First-principles data

PBE gives Cd2TeS [P-4m2] a Voigt–Reuss–Hill shear modulus of 14.49 GPa, a polycrystalline Young's modulus (Hill) of 39.08 GPa, a ΔH_mix relative to CdTe (F-43m) and CdS (F-43m) of 37.70 meV/atom, a Poisson's ratio (Voigt–Reuss–Hill average) of 0.348, an aggregate compressional wave velocity VP of 3.472 km/s and a transverse elastic wave velocity in the polycrystal of 1.675 km/s. r2SCAN+rVV10 gives a (11-20)-oriented B4 magnesium oxide surface (film thickness 9.9 Å) an ionization energy of 5.95 eV. Measurements on MgO (Fm-3m) find an ionisation energy of 9.1 eV (UPS). PBEsol predicts that a neutral oxygen vacancy (2-fold site) in SrAl2B2O7 [R32] (36-site supercell) has an average displacement of first-nearest-neighbor atoms away from the defect site of -0.308 Å and a max. displacement of host atoms of 0.308 Å. LDA gives NaLi5Cl4Br2 [C2/m] an E_f of -2.02 eV/atom. LDA predicts that a (11-20)-oriented NiPt surface [R-3m] (film thickness 5.3 Å) has a near-Fermi-level density of states (DOS, window half-width ≈ 0.2 eV) of 1.927 states/eV per atom, a DOS spin polarization near EF of -56.81 % and a highest spin magnetic moment among all atomic sites of 0.823 Bohr magnetons. PBEsol gives the (110) surface of Se [Pbam] (14.5 Å film) (remark: doubtful: differences from other cells or methods may come from unequal k-meshes, smearings or other settings) a specific surface energy of 0.12 J m⁻². Measurements on Se (P3121) find a mean surface energy of 0.291 J/m² (sessile drop). HSE06 gives yttrium niobate (YNbO4) [P2/c] a calculated band gap of 4.95 eV. Experimentally, YNbO4 (monoclinic fergusonite, C2/c) has a band gap of 4.55 eV (powder, UV-vis diffuse reflectance). r2SCAN gives a sheet of WS2 (under +1.2% of biaxial strain in its plane) an ionization energy of 5.90 eV. PBEsol predicts that a (10-10)-oriented 4H-silicon carbide surface (8.0 Å layer with hydrogen surface passivation) has an ionization energy of 5.01 eV. BLYP gives aluminum substituting for silicon (site 2 of 4) in SiSn [P3m1] (doped with 6.25% aluminum) (remark: doubtful) a near-Fermi-level density of states (DOS, window half-width ≈ 0.4 eV) of 0.156 states/eV per atom. r2SCAN predicts that a (001)-oriented rock-salt silver chloride surface (film thickness 8.2 Å) has a specific surface energy of 0.23 J m⁻². r2SCAN gives a neutral Al vacancy in ZnAlInSe4 [I-4] (35-atom cell) an average displacement of first-nearest-neighbor atoms away from the defect site of -0.089 Å and a max. displacement of host atoms of 0.098 Å. vdW-DF-cx predicts that a neutral H interstitial in Ga3BAs4 [P-43m] (32-atom cell) has a cell spin magnetic moment of 1 Bohr magnetons and a highest spin magnetic moment among all atomic sites of 0.462 Bohr magnetons. r2SCAN gives a neutral N vacancy (next to 4 Hf and 2 Ti) in HfTiN2 [P4/mmm] (32-atom cell) an average displacement of first-nearest-neighbor atoms away from the defect site of 0.007 Å and a max. displacement of host atoms of 0.014 Å. PBEsol gives bismuth substituting for mercury in Mg2HgSeTe2 [I-4m2] (1 of 5 replaced) (remark: doubtful) a ΔE_sub of 1.46 eV. PBEsol predicts that a (100)-oriented GaAlN2 surface [Pmn21] (film thickness 9.4 Å) has a specific surface energy of 2.14 J m⁻².